First-principles data

tetragonal AgPtCd2 [P4/mmm, No. 123], on the lattice of Mg2PtAg by HISS+SOC → calculated electronic band gap 0.00 eV
orthorhombic GaY3Se2 [Immm, No. 71], +2% biaxial strain in the (001) plane by HSE06 → calculated electronic band gap 0.00 eV
rhombohedral IrTi3Nb2 [R-3m, No. 166] by HSE06 → calculated electronic band gap 0.00 eV
monoclinic FeCrV2 [C2, No. 5] by HSEsol → calculated electronic band gap 0.00 eV
monoclinic As4Se3Te3 [Cm, No. 8], -2% biaxial strain in the (100) plane by r2SCAN+D3(BJ) → calculated electronic band gap 0.60 eV; vs experiment: unstrained As2Se1.5Te1.5 (alloy, amorphous): optical gap 0.94 eV (optical absorption edge)
rhombohedral MgPO3 [R-3, No. 148] by PBEsol → calculated electronic band gap 2.59 eV
monoclinic VLiF6 [C2/m, No. 12], +2.4% uniaxial strain along [001] by optB88-vdW → calculated electronic band gap 3.05 eV
monoclinic AgBS2 [C2/c, No. 15] by HSE06+D3 → calculated electronic band gap 2.70 eV
Sc3AlN4 [Amm2] by PBEsol → calculated electronic band gap 2.27 eV
CaAuHg3 [I4mm], on the lattice of CaAuZn3 by HSE06 → calculated electronic band gap 0.00 eV
tetragonal LaBa5 [P4/mmm, No. 123] by r2SCAN → calculated electronic band gap 0.00 eV
wurtzite gallium(III) phosphide [P63mc, No. 186], +3% biaxial strain in the (11-20) plane, other dimensions held by B3LYP → calculated electronic band gap 2.33 eV; vs experiment: GaP (P63mc): band gap 2.19 eV (nanostructure, film, 10 K, photoluminescence excitation)
orthorhombic ZnNiPtHf [Imm2, No. 44] by HSE12s → calculated electronic band gap 0.00 eV
chalcopyrite ZnGeSb2 [I-42d], -3% biaxial strain in the (001) plane by r2SCAN → calculated electronic band gap 0.18 eV
monoclinic AgAu2Cu2 [C2/c, No. 15], +1.5% biaxial strain in the (001) plane by PBEsol → calculated electronic band gap 0.00 eV
orthorhombic yttrium monoaluminate, -1.2% uniaxial strain along [100] by HSE06 → calculated electronic band gap 7.32 eV
Li3UO4 [I4/mmm] by OFR2 → calculated electronic band gap 0.67 eV
rhombohedral PbNi5 [R32, No. 155] by PBEsol+SOC → calculated electronic band gap 0.00 eV
rhombohedral Al3BN4 [R3m, No. 160] by LDA+SOC → calculated electronic band gap 2.99 eV
tetragonal Al3In2P5 [I-4m2, No. 119], at 1 GPa by PBEsol → calculated electronic band gap 1.45 eV
tetragonal IrMo2 [I4/mmm, No. 139] by r2SCAN+SOC → calculated electronic band gap 0.00 eV
orthorhombic Ge2SiC [Pmm2, No. 25] by PBEsol → calculated electronic band gap 0.00 eV
trigonal Zn2CaO3 [P31m, No. 157] by HSE06 → calculated electronic band gap 3.16 eV
orthorhombic AgAuCaGe2 [F222, No. 22] by vdW-DF2 → calculated electronic band gap 0.00 eV
tetragonal WRb2OCl5 [I4mm, No. 107], -0.75% uniaxial strain along [001] by HSE06 → calculated electronic band gap 0.00 eV
tetragonal ScAgSe2 [I-42d, No. 122] by AM05 → calculated electronic band gap 1.59 eV
ZnSc4As4S [R3m] by LDA → calculated electronic band gap 1.08 eV
cubic PtV6Si [Pm-3, No. 200] by PBEsol → calculated electronic band gap 0.00 eV
CuPt-ordered AlGaAs2 [R3m, No. 160] by PBEsol → calculated electronic band gap 0.82 eV
MoN2 [P-6m2], +2.25% biaxial strain in the (0001) plane by HSE06 → calculated electronic band gap 1.14 eV
trigonal W2InRbO8 [P-3m1, No. 164] by evGW0@r2SCAN → calculated electronic band gap 7.09 eV
cubic AuSrBaP [F-43m, No. 216] by LMBJ → calculated electronic band gap 1.05 eV